Nb5Ni4P4 in P-1, Au substituting for Ni, 1 in 8 by r²SCAN → substitutional energy 2.10 eV
Ba5Ta4O15 in P-3m1, P dopant on an O site (site 1 of 3), 1 out of 15 by HSE06 (remark: doubtful) → computed width of the largest electronic gap close to EF 1.038 eV, net spin magnetisation per cell 0.500 Bohr magnetons, largest on-site spin moment 0.192 Bohr magnetons [observed: undoped Ba5Ta4O15 (P-3m1): band gap = 4.5 eV (powder, diffuse reflectance)]
Sc8CS4 in R-3m, neutral Ar at an interstitial site, 26-site supercell by r²SCAN → displacement d_max of the most displaced host atom 0.214 Å
Ba2PtNi in R3m, (11-20) surface, film 6.5 angstroms in thickness by r²SCAN (remark: doubtful) → work function φ 2.39 eV
Cs2TaBr6 in Fm-3m by r²SCAN → average DOS within approximately ±0.4 eV of the Fermi level 0.802 states/eV per atom
Zr3Se in I-4 by PET-OMat-S (machine-learned potential) (remark: without LO-TO splitting) → maximum zone-center phonon frequency (no LO-TO splitting) 222 cm^-1
InGa3Se3S in Pm by GW (G₀W₀@PBEsol) → computed energy gap 1.72 eV
Ba2Ag4BiAs3 in P-4m2, neutral interstitial Ag, 30-site supercell by BEEF-vdW → average DOS within approximately ±0.4 eV of the Fermi level 0.231 states/eV per atom
cubic hafnium(IV) nitride in I-43d, Te dopant on a Hf site, 1 out of 24 by r²SCAN → a-axis lattice constant 6.728 Å, mean distance between the dopant and its 8 nearest neighbours 2.397 Å, volume change per atom 0.983 %
Ti2PtAgAl2 in P-6m2 by PET-OMat-S (machine-learned potential) → mean atomic volume 16.0 Å³ per atom
CoAsO4 in Pnc2, neutral Co vacancy, 48-site supercell by r²SCAN → average outward relaxation of the first-neighbor shell around the defect 0.040 Å, displacement d_max of the most displaced host atom 0.165 Å
V4GaGeC2 in P-6m2, (11-20) surface, 7.3 Å film by r²SCAN → average DOS within approximately ±0.2 eV of the Fermi level 0.748 states/eV per atom